Simulation summary

Within DFT-r2SCAN, the CdAg₂SiTe₄(100) surface (I-42m) (12.5 Å slab) is found to have an electron affinity of 4.63 eV.

the Pt₄Rh₃Ru₂(100) surface (C2/m) (10.9 Å slab) was studied in PET-MAD-S 1.6 (machine-learned potential), where its surface energy equals 2.80 J/m².

Within DFT-PBEsol, a film with its surfaces parallel to the (11-20) planes of ordered Ba₀.₈Ca₀.₂Te (roughly 10 Å in thickness, corresponding to a {110} face of the cubic parent) is found to have a calculated band gap of 1.49 eV.

Within DFT-r2SCAN, SnTi₂In₃O₆ (C2/m) is found to have a density of 6.209 g/cm³, a mean distance to the nearest neighbour of 2.045 Å, a lattice constant a of 5.656 Å, a lattice constant b of 9.740 Å, a lattice constant c of 6.629 Å and a β of the conventional cell of 106.4 °.

A neutral La vacancy in ordered LaZn₂Ga₀.₅Al₁.₅ (P-4m2) (30 atoms per supercell) was studied in DFT-PBEsol, where its density of states within about 0.4 eV of the Fermi level equals 0.366 states/eV per atom.

Within WC, Lu substituting for Ca in scheelite-type CaMoO4 (I41/a) (12.5% Lu) (remark: doubtful: the moment doesn't fit the electron count, so bands are partly filled on this k-mesh) is found to have a calculated widest gap near the Fermi level of 3.093 eV and a calculated gap between filled and empty levels of 0.000 eV. Measurements on undoped CaMoO4 (I41/a) find a band gap of 4.76 eV (single crystal, optical absorption edge).

Within DFT (LDA), the (110) surface of Nb2MoZn (P4/mmm) (11.5 Å film) (remark: doubtful: it includes the strain energy of another functional's geometry) is found to have a surface energy of 2.48 J/m².

PtTa₂ (I4/mcm) was studied in EAM (force field), where its shear modulus (Hill average) equals 59.75 GPa, its Young's modulus (Hill average) equals 162.7 GPa, its elastic constant C11 equals 270.4 GPa, its elastic constant C12 equals 195.4 GPa, its elastic constant C13 equals 147.0 GPa and its elastic constant C33 equals 249.4 GPa.

Within PET-MAD-S 1.6 (machine-learned potential), Rh₅Hf₄Sc (P4/mmm) is found to have a lowest optical phonon at the zone centre (negative if imaginary) of 33.81 cm⁻¹.

Substitutional Sn on the Ta site in TaK₃SeTe₃ (R3m) (1 of 4 replaced) was studied in DFT-HSE06, where its calculated widest gap near the Fermi level equals 2.144 eV and its calculated gap between filled and empty levels equals 0.000 eV.

Ga₂Co (P4/mmm) was studied in DFT-r2SCAN, where its volume equals 14.6 Å³ per atom.

Within DFT-r2SCAN, the Ni₂PtFeMn₂(110) surface (P4mm) (5.8 Å slab) is found to have a density of states within about 0.2 eV of the Fermi level of 0.502 states/eV per atom and a largest spin moment on one atom of 4.289 μB.

Within DFT (LDA), substitutional In on the Mn site in MnCuTlSe₂ (I-4m2) (1 of 5 replaced) (remark: not the ground state) is found to have a calculated gap between filled and empty levels of 0.000 eV.

Within r2SCAN+rVV10, Ni₆Rh₃V₂Ta (C2/m) is found to have a density of states within about 0.4 eV of the Fermi level of 0.832 states/eV per atom and an energy of mixing from VRhNi2 and TaRhNi2 in the P4/mmm structure of 10.00 meV/atom.

the AlCo(11-20) surface (P3m1) (6.7 Å slab) was studied in DFT-r2SCAN, where its calculated band gap equals 0.00 eV. Experiment gives bulk AlCo (Pm-3m) a band gap of 0 eV (metallic, no gap).

Within DFT-HSE06, the Ca₄Sb₂N(100) surface (I4/mmm) (4.7 Å slab) is found to have a work function of 4.09 eV.

Substitutional Cd on the Sb site in a sheet of Cu₂Sb₂S₅ (1 of 8 replaced) was studied in r2SCAN+D3(BJ)-ATM (remark: doubtful: the cells may differ in a second way, such as a distortion that only some of them made, so their differences needn't come from the stated change), where its density of states within about 0.4 eV of the Fermi level equals 0.507 states/eV per atom.

Within HSE06+D3, a free-standing 2D crystal of BiAs₃S₆ (P2₁/m) (1 layer thick) is found to have an electron affinity of 4.25 eV.

BeMgSi₂As₄ (I-4) was studied in HSE03, where its calculated band gap equals 1.63 eV.

Within r2SCAN+D3(BJ), a free-standing 2D crystal of Mo₃Nb₂S₇Se₃ (Cm) (1 layer thick) (remark: doubtful) is found to have an electron affinity of 5.86 eV.

Within PET-MAD-S 1.6 (machine-learned potential), a neutral Au vacancy (site 2 of 4) in Au₅Ba₂Ge₃ (P-4m2) (30-atom supercell, elemental reference states) is found to have a formation energy of 0.54 eV.

A neutral Ga-on-Ir antisite (site 1 of 3) in ordered IrGa₀.₂Al₀.₈ (P4/mmm) (40-atom supercell, elemental reference states) was studied in r2SCAN+D3(BJ)-ATM, where its formation energy equals 2.95 eV.

Pb substituting for P (site 1 of 2) in BaGe7P12 (R-3) (1 in 24) was studied in DFT-r2SCAN, where its substitution energy equals 1.36 eV.

Within mBEEF, the VZnAgO₄(100) surface (I-4) (12.6 Å slab) is found to have an electron affinity of 4.78 eV.

Within DFT (LDA), the AlPtU(10-10) surface (P-62m) (11.9 Å slab) (remark: doubtful: it includes the strain energy of another functional's geometry) is found to have a surface energy of 2.02 J/m².

Within DFT-r2SCAN, AlSc₂N₃ (P2₁/m) is found to have a calculated band gap of 0.82 eV.

Within WC, substitutional Pb on the Al site in B2 AlIr (Pm-3m) (12.5% Pb substitution) is found to have a density of states within about 0.4 eV of the Fermi level of 0.563 states/eV per atom.

Within OFR2, substitutional In on the Sr site in Sr₆GeO₈ (Fm-3m) (8.33% In substitution) is found to have a calculated widest gap near the Fermi level of 1.179 eV and a calculated gap between filled and empty levels of 0.000 eV.

Within LAK, a neutral Ir-on-Ga antisite (10-fold site) in Ga₄Ir₂Sc (R-3m) (49-atom supercell, elemental reference states) (remark: doubtful: it includes the strain energy of another functional's geometry) is found to have a formation energy of 0.85 eV.

Substitutional Sr on the Ba site in PdBaTe (P6₃/mmc) (1 of 8 replaced) was studied in DFT-HSE06, where its substitution energy equals 0.28 eV.

Substitutional Sn on the Bi site in BiPd₂O₄ (P-1) (1 of 4 replaced) was studied in r2SCAN+SOC (remark: doubtful: it includes the strain energy of another functional's geometry), where its substitution energy equals -0.14 eV.

Within DFT-HSE06, substitutional Ru on the Al site in Al₂Ti₅C₃ (R-3m) (1 of 8 replaced) is found to have a substitution energy of 1.58 eV.